First-principles data

Compound  Space group  Case  Functional  Remark  Result  expt.
TiAgNaF6  P312, No. 149  -  r2SCAN  -  density 3.710 g/cm³; mean distance to the nearest neighbour 1.997 Å; lattice constant a 5.689 Å; mean distance from the Na site to its 6 nearest neighbours 2.385 Å  -
Ni6TaHf  P-6m2, No. 187  -  HSE06  -  elastic constant C33 384.8 GPa; elastic constant C44 71.66 GPa; Poisson's ratio (Hill average) 0.307; longitudinal speed of sound in a polycrystal 5.364 km/s; transverse speed of sound in a polycrystal 2.833 km/s; elastic Debye temperature 409.1 K  -
Sn3Ge2C  I-4m2, No. 119  -  SevenNet-0 (machine-learned potential)  doubtful: it relaxed to a cell whose proportions differ from the given one's by over 8%  shear modulus (Hill average) 11.15 GPa; Young's modulus (Hill average) 31.49 GPa; elastic constant C11 69.05 GPa; elastic constant C12 50.14 GPa; elastic constant C13 55.42 GPa; elastic constant C33 87.34 GPa  -
Al2Ga2P3Sb  P3m1, No. 156  -  r2SCAN  -  volume 22 Å³/atom  -
MoTaSi2C4  P3m1, No. 156  at 4 GPa  TASK  -  density of states within about 0.2 eV of the Fermi level 0.356 states/eV per atom  -
NbTi2Se6  R-3, No. 148  -  rVV10  -  bulk modulus 41 GPa  -
Al2RhMo5  P-4m2, No. 115  -  HISS  -  density of states within about 0.2 eV of the Fermi level 0.536 states/eV per atom  -
AlZn2AgSe2S2  Fmm2, No. 42  -  PBEsol  doubtful  hole mass (harmonic mean over directions) 0.803 m_e  -
CdAgSr2  Amm2, No. 38  on the lattice of Sr2AgZn  MN15-L  -  density of states within about 0.2 eV of the Fermi level 0.727 states/eV per atom; mean Fermi velocity 3.929 10⁵ m/s  -
CaSnWO6  P312  -  PBEsol  -  static permittivity 19  -
CuAu-ordered InCuS2  -  +1% biaxial strain in the (001) plane  BEEF-vdW  -  volume 22 Å³/atom  unstrained InCuS2 (I-42d): volume = 21.04 Å³/atom (diffraction)
AgNiCo  I4mm, No. 107  -  GAM  doubtful: it includes the strain energy of another functional's geometry  energy of formation 0.3 eV/atom  -
SnSi4Ge2C  Pm  +1% biaxial strain in the (001) plane  r2SCAN  -  longest distance from Si to its first shell of neighbours 2.554 Å; strain normal to the (001) plane -0.440 %  -
GaAuHf  F-43m, No. 216  +3% biaxial strain in the (001) plane  HSE06  -  calculated band gap 0.6 eV  -
BaMnP  P4/nmm  -  optB88-vdW  -  volume 24 Å³/atom  -
MnCoCaGe2  I-4m2, No. 119  +1.5% biaxial strain in the (001) plane  PET-OMat-S (machine-learned potential)  -  energy relative to the unstrained cell 2.721 meV/atom; mean in-plane stress, positive in tension 1.660 GPa  -
RuRh4Ga5  P4/mmm  -  PBEsol  -  elastic constant C33 337.9 GPa; elastic constant C44 88.48 GPa; Poisson's ratio (Hill average) 0.319; longitudinal speed of sound in a polycrystal 5.586 km/s; transverse speed of sound in a polycrystal 2.881 km/s; elastic Debye temperature 404.4 K  -
monoclinic GeAs  C2/m, No. 12  -  MACE-MPA-0+D3(BJ) (machine-learned potential)  -  energy of formation 0.0 eV/atom  -
Pt2MnNb  I4/mmm, No. 139  -  PBEsol  not the ground state; without LO-TO splitting  top optical phonon 216 cm-1  -
InB3P2Sb2  P3m1  -  HSE06  -  density of states within about 0.2 eV of the Fermi level 0.069 states/eV per atom  -
CaNiZnAl2  I4mm  -  r2SCAN  -  volume 18 Å³/atom  -
CdAg2GeSeTe3  Cm, No. 8  +2% uniaxial strain along [100], other dimensions held  Hartree-Fock  -  energy relative to the unstrained cell 2.369 meV/atom; uniaxial stress, positive in tension 1.059 GPa  -
PdMoGe  P-62m, No. 189  -  PBEsol  -  energy of formation -0.2 eV/atom  -
Li2TlSbO4  I-42m  -  MACE-MPA-0 (machine-learned potential)  -  energy of formation -1.6 eV/atom  -